{"formula": "potassium hydrosulfide (KHS)", "sg": "#107", "xc": "HSE06", "volume [Å³ per atom]": 26.1}
{"formula": "TaZnAg intermetallic", "sg": "#129", "xc": "r2SCAN-L", "volume [Å³ per atom]": 16.7}
{"formula": "CGaTa2 MAX phase", "sg": "#194", "case": "+2.4% uniaxial strain parallel to [1-100]", "xc": "r²SCAN", "volume [Å³ per atom]": 14.3}
{"formula": "Ta2NbVN4 (tantalum niobium vanadium nitride)", "sg": "#25", "xc": "PET-OMat-S (machine-learned potential)", "volume [Å³ per atom]": 10.5}
{"formula": "AsBaISr", "sg": "#160", "xc": "MACE-MPA-0 (machine-learned potential)", "volume [Å³ per atom]": 39.5}
{"formula": "Ge3As4", "sg": "I-43d", "xc": "SG4", "volume [Å³ per atom]": 21.1}
{"formula": "Li2CaTiO4 (lithium calcium titanium oxide)", "sg": "#121", "xc": "MACE-MPA-0 (machine-learned potential)", "volume [Å³ per atom]": 11.7}
{"formula": "FeNi4", "sg": "I4/m", "xc": "optB88-vdW", "volume [Å³ per atom]": 11.0}
{"formula": "TiAl3-type Pd3In", "sg": "I4/mmm", "case": "+1% biaxial strain in the (110) plane", "xc": "r2SCAN+SOC", "volume [Å³ per atom]": 16.1}
{"formula": "Ag2BaF2MgTe2", "sg": "#99", "xc": "PBEsol", "volume [Å³ per atom]": 21.2}
{"formula": "ordered Ge0.2Si0.8", "sg": "#74", "xc": "r²SCAN", "volume [Å³ per atom]": 20.6}
{"formula": "C49 TiSi2", "sg": "Cmcm", "xc": "HISS", "volume [Å³ per atom]": 13.8, "experiment": "TiSi2 (Fddd): volume 14.14 Å³/atom (diffraction)"}
{"formula": "β-tin", "case": "-0.5% uniaxial strain parallel to [001]", "xc": "PET-MAD-S 1.6 (machine-learned potential)", "volume [Å³ per atom]": 27.5, "experiment": "unstrained Sn (I41/amd): volume 27.06 Å³/atom (298 K, diffraction)"}
{"formula": "KNa2As", "sg": "Pmmn", "xc": "HSE06", "volume [Å³ per atom]": 30.0}
{"formula": "Ag2Al intermetallic", "sg": "#8", "xc": "BEEF-vdW", "volume [Å³ per atom]": 17.5}
{"formula": "K3ScNb2O8 (potassium scandium niobium oxide)", "sg": "#164", "xc": "PBEsol", "volume [Å³ per atom]": 16.2}
{"formula": "Al3AsGaN2P", "sg": "#8", "xc": "N12", "volume [Å³ per atom]": 14.9}
{"formula": "Pd3Se5Te", "sg": "#146", "xc": "r2SCAN+D3(BJ)", "volume [Å³ per atom]": 20.5}
{"formula": "BrHIK", "sg": "#6", "xc": "LDA", "volume [Å³ per atom]": 33.1}
{"formula": "Sc3AuIn2 intermetallic", "sg": "#123", "xc": "LAK", "volume [Å³ per atom]": 22.5}
{"formula": "Ca2In2S5 (calcium indium sulfide)", "sg": "#164", "case": "+1.6% (0001) biaxial strain", "xc": "HSE06+D3", "volume [Å³ per atom]": 25.7}
{"formula": "PdSe2Te3", "sg": "#10", "xc": "HSE06", "volume [Å³ per atom]": 27.0}
{"formula": "In3GaAl2As6 (indium gallium aluminum arsenide)", "sg": "#156", "xc": "PBEsol", "volume [Å³ per atom]": 25.4}
{"formula": "Pb3Se2SnTe2", "sg": "#42", "xc": "r²SCAN", "volume [Å³ per atom]": 32.5}
{"formula": "calcium metaantimonate (CaSb2O6)", "sg": "#12", "xc": "optPBE-vdW", "volume [Å³ per atom]": 14.5, "experiment": "CaSb2O6 (P-31m): volume 13.27 Å³/atom (294 K, diffraction)"}
{"formula": "LiCdInSe3 (lithium cadmium indium selenide)", "sg": "#8", "case": "+1.2% (001) biaxial strain", "xc": "LDA", "volume [Å³ per atom]": 25.8}
{"formula": "SnAu2InSb2 (tin gold indium antimonide)", "sg": "#115", "xc": "r2SCAN-L", "volume [Å³ per atom]": 26.3}
{"formula": "Rb3NbO4 (rubidium niobium oxide)", "sg": "#44", "xc": "PBEsol", "volume [Å³ per atom]": 23.7}
{"formula": "SnSi5", "sg": "P3m1", "case": "+1.5% biaxial strain in the (0001) plane", "xc": "r²SCAN", "volume [Å³ per atom]": 22.9}
{"formula": "GaOPSr", "sg": "#156", "xc": "PET-MAD-S 1.6 (machine-learned potential)", "volume [Å³ per atom]": 19.4}
{"formula": "ordered Ge0.5Si0.5O2", "sg": "#65", "case": "-2% (001) biaxial strain", "xc": "r²SCAN", "volume [Å³ per atom]": 8.3}
{"formula": "HfSSe", "sg": "#156", "case": "external pressure of 6 GPa", "xc": "r2SCAN+D3(BJ)", "volume [Å³ per atom]": 21.1}